First-principles data

Task: estimate the LDA result for a (10-10) slab of ZrSiC2 (space group P63mc) (14.2 Å thick layer).
Answer: valence band maximum below the vacuum level 3.52 eV

Task: estimate the rev-vdW-DF2 result for a two-dimensional (2D) nanosheet of WS2 (space group P63/mmc) (1 layer thick).
Answer: valence band maximum below the vacuum level 5.85 eV
When WS2 (R3m) is measured, the ionisation energy is 5.74 eV (film, 1 layer).

Q: What does HSE06@PBE give for a (100) slab of polar orthorhombic HfO2 (space group Pca21) (7.8 Å thick layer)?
A: The valence band maximum below the vacuum level is 8.45 eV.

Task: estimate the r2SCAN+D3(BJ) result for a two-dimensional (2D) nanosheet of 2H β-GaSe (1 layer thick).
Answer: valence band maximum below the vacuum level 6.15 eV
Experiment gives GaSe (phase not stated) an ionisation energy of 5.4 eV.

Task: estimate the GGA-PBEsol result for a (001) slab of scheelite-type NaReO4 (11.5 Å thick layer).
Answer: valence band maximum below the vacuum level 8.01 eV

Task: estimate the PBE+D3(BJ) result for a two-dimensional (2D) nanosheet of BiTeCl (space group P63mc) (1 layer thick) (remark: doubtful).
Answer: valence band maximum below the vacuum level 5.82 eV

Task: estimate the r²SCAN result for a (010) slab of In2GaAs2Sb (space group Imm2) (12.9 Å thick layer).
Answer: valence band maximum below the vacuum level 4.75 eV

Q: What does RPBE give for a (110) slab of zinc-blende BAs (15.3 Å thick layer)?
A: The valence band maximum below the vacuum level is 5.01 eV.